Simulation summary

Formula & Space group & Case & Functional & Remark & Result & experimental value \\
\hline
BeCN$_{2}$ & I-4m2 & uniaxial [001] strain of +2% & MN15-L & - & calculated min. direct gap 4.547 eV & - \\
LiCuAl2Se4 & I-4 & - & LDA & - & calculated min. direct gap 1.782 eV & - \\
half-Heusler LiZnP & - & external pressure of 3 GPa & PBEsol & - & calculated min. direct gap 1.874 eV & - \\
InBiSb2Se2Te4 & Pm & - & LDA & doubtful: the gap is so narrow that the bands may be crossed or inverted & calculated min. direct gap 0.502 eV & - \\
Ba$_{3}$SeO$_{6}$ & R-3 & - & HSE06 & - & calculated min. direct gap 4.590 eV & - \\
Mg$_{2}$Cd$_{3}$Te$_{5}$ & R3m & -3% isotropic strain within the (10-10) plane & PBEsol & - & calculated min. direct gap 1.043 eV & Cd0.6Mg0.4Te (alloy, F-43m): band gap = 2.35 eV (film, 5 K) \\
Cs2AgRhCl6 & Fm-3m & - & PBEsol & - & calculated min. direct gap 0.443 eV & - \\
SiBr3 & R-3 & at 1 GPa & TASK & - & calculated min. direct gap 5.664 eV & - \\
hexagonal MoTe$_{2}$ & - & +1.2% shear deformation between [11-20] and [0001] & vdW-DF-cx & - & calculated min. direct gap 0.995 eV & unstrained MoTe2 (P63/mmc): smallest direct gap = 1.03 eV (room-temperature photoluminescence) \\
MgAg2SiSe4 & I-42m & +1.5% uniaxial strain along [001] & N12-SX & - & calculated min. direct gap 1.903 eV; energy difference ΔE with respect to the unstrained lattice 0.579 meV/atom; uniaxial stress (tension positive) 0.524 GPa & - \\
ScInZnSe$_{3}$ & Cmcm & +1% isotropic strain within the (010) plane & HSE06 & - & calculated min. direct gap 2.046 eV; energy difference ΔE with respect to the unstrained lattice 1.317 meV/atom; direction-averaged in-plane stress σ$_{ip}$ (positive for tension) 0.825 GPa & - \\
GaAlB$_{2}$Sb$_{4}$ & Pmm2 & +1% isotropic strain within the (001) plane & HSE06 & - & calculated min. direct gap 0.509 eV; energy difference ΔE with respect to the unstrained lattice 2.098 meV/atom; direction-averaged in-plane stress σ$_{ip}$ (positive for tension) 1.361 GPa & - \\
YAlV$_{2}$O$_{8}$ & I-4 & - & HSEsol & - & calculated min. direct gap 3.533 eV & - \\
CsSe & P-6m2 & - & PBEsol & - & calculated min. direct gap 1.210 eV & - \\
KNaMg2P2 & P4mm & - & WC & - & calculated min. direct gap 1.454 eV & - \\
BeIn$_{2}$SnAs$_{2}$P$_{2}$ & C2 & external pressure of 3 GPa & HISS+SOC & - & calculated min. direct gap 1.801 eV & - \\
BN & Fm-3m & - & B1WC & - & calculated min. direct gap 7.271 eV & BN (hexagonal (h-BN), P63/mmc): smallest direct gap = 6.4 eV (film, 300 K, photocurrent spectroscopy) \\
Na2HgSiS3Se & Cm & on the lattice of Ag2HgSiS3Se & GW (G0W0 from PBE) & - & calculated min. direct gap 2.788 eV & - \\
BiP$_{5}$ & Cm & - & TASK & - & calculated min. direct gap 0.765 eV & - \\
MgZn$_{4}$S$_{4}$Se & R3m & +3% isotropic strain within the (0001) plane & PBEsol & - & calculated min. direct gap 1.536 eV & - \\
Al2B3N5 & Imm2 & +2% biaxial strain in the (001) plane, other dimensions held & HSE06 & - & calculated min. direct gap 4.571 eV & - \\
B1 MgO & - & +2.4% isotropic strain within the (110) plane & GLLB-SC & - & calculated min. direct gap 7.791 eV & unstrained MgO (Fm-3m): band gap = 7.7 eV (approximate) \\
Cs4ZnP2 & R-3m & - & r2SCAN & - & calculated min. direct gap 1.468 eV & - \\
GaAl$_{3}$Sb$_{4}$ & I-42m & - & LDA & - & calculated min. direct gap 1.008 eV & - \\
CaB$_{2}$HfO$_{6}$ & R-3c & - & HSE06 & - & calculated min. direct gap 6.993 eV & - \\
berndtite (SnS$_{2}$) & P-3m1 & -1.6% isotropic strain within the (10-10) plane & r²SCANh & - & calculated min. direct gap 2.850 eV & unstrained SnS2 (CdI2 type, P-3m1): smallest direct gap = 2.88 eV (single crystal, forbidden direct transitions, optical absorption) \\
SrPdF$_{6}$ & Fm-3m & - & HLE17 & - & calculated min. direct gap 2.522 eV & - \\
PbAs$_{2}$Te$_{4}$ & R-3m & - & sX-LDA & - & calculated min. direct gap 0.696 eV & - \\
ZrS$_{2}$ & R-3m & -2% isotropic strain within the (0001) plane & v2-sregTM & - & calculated min. direct gap 1.778 eV & - \\
Ba$_{2}$LaNbO$_{6}$ & R-3 & - & r2SCAN & - & calculated min. direct gap 3.736 eV & - \\
KAlO$_{2}$ & P-3m1 & - & rMGGAC & - & calculated min. direct gap 5.850 eV & - \\
CaZnHf2O6 & Imm2 & - & HSE06 & - & calculated min. direct gap 5.036 eV; hole conductivity effective mass (directional harmonic mean) 1.232 mₑ & - \\